Q: What does HSE06 give for In2YNaI6 (R3)?
A: The enthalpy of formation is -1.20 eV per atom.

Task: estimate the HSE06 result for TaZrSr2O6 (Fm-3m).
Answer: enthalpy of formation -3.13 eV per atom

Task: estimate the SevenNet-0 (machine-learned potential) result for Pt3V (Pmmn).
Answer: enthalpy of formation -0.51 eV per atom
In experiments on Pt3V (I4/mmm), the formation enthalpy is -110 kJ/mol (direct synthesis calorimetry at 1473 K).

Task: estimate the SCAN result for Mo2Ag2CuAl3 (P4mm) (remark: doubtful: it includes the strain energy of another functional's geometry).
Answer: enthalpy of formation 0.09 eV per atom

Task: estimate the mBEEF result for ordered Sn0.4Ge0.6Se0.6Te0.4 (R-3m) (remark: doubtful: it includes the strain energy of another functional's geometry).
Answer: enthalpy of formation -0.13 eV per atom

Q: What does r²SCAN+D3(BJ) give for ZrI2 (zirconium diiodide) (R-3)?
A: The enthalpy of formation is -1.20 eV per atom.
When ZrI2 (phase not stated) is measured, the formation enthalpy is -0.89619 eV/atom (298 K).

Task: estimate the SevenNet-0 (machine-learned potential) result for RuCoCaGe2 (F222) (F222 ordering).
Answer: enthalpy of formation -0.51 eV per atom

Q: What does BEEF-vdW give for GaAgSc (P-62m)?
A: The enthalpy of formation is -0.35 eV per atom.

Task: estimate the PBEsol result for SnTeSe (Pmn21).
Answer: enthalpy of formation -0.15 eV per atom

Q: What does PBEsol give for CuPt6Cr (Fm-3m)?
A: The enthalpy of formation is -0.17 eV per atom.

Q: What does rVV10 give for RhCu2Cl6 (R-3)?
A: The enthalpy of formation is -0.72 eV per atom.

Task: estimate the r²SCAN result for PbS2 (lead(IV) sulfide) (Pnma).
Answer: enthalpy of formation -0.34 eV per atom

Task: estimate the vdW-DF-cx result for Ni3PtLa2 (R-3m).
Answer: enthalpy of formation -0.57 eV per atom

Q: What does PET-OMat-S (machine-learned potential) give for MnCu2Pt2Pd4 (Imm2)?
A: The enthalpy of formation is -0.18 eV per atom.

Q: What does TPSS give for Ca4AsSe2Cl (I4/mmm)?
A: The enthalpy of formation is -1.96 eV per atom.

Task: estimate the r²SCAN result for K3SiCl7 (P4/mbm).
Answer: enthalpy of formation -1.77 eV per atom

Task: estimate the r²SCAN result for Ti2Zr3Si3 (Cmcm).
Answer: enthalpy of formation -0.80 eV per atom

Q: What does RPA@r²SCAN give for MgTe (Fm-3m)?
A: The enthalpy of formation is -1.06 eV per atom.
Experimentally, MgTe (P63mc) has a formation enthalpy of -208 kJ/mol, or -1.08 eV/atom (powder, tabulated experimental enthalpy).

Q: What does HSE06 give for Zr5C4O (Immm)?
A: The enthalpy of formation is -1.42 eV per atom.

Q: What does PBEsol give for Pd2HfTe3Se3 (P3m1)?
A: The enthalpy of formation is -0.56 eV per atom.

Task: estimate the MACE-MPA-0 (machine-learned potential) result for SnNb15 (Pm-3m).
Answer: enthalpy of formation -0.04 eV per atom

Task: estimate the AM05 result for Ni2AgAl5 (Imm2) (remark: doubtful: it includes the strain energy of another functional's geometry).
Answer: enthalpy of formation -0.21 eV per atom

Q: What does MS1 give for ordered PbSi0.25Ge0.75 (R3m)?
A: The enthalpy of formation is 0.33 eV per atom.

Task: estimate the PET-OMat-S (machine-learned potential) result for HfCdN2 (I4_1/amd).
Answer: enthalpy of formation -0.76 eV per atom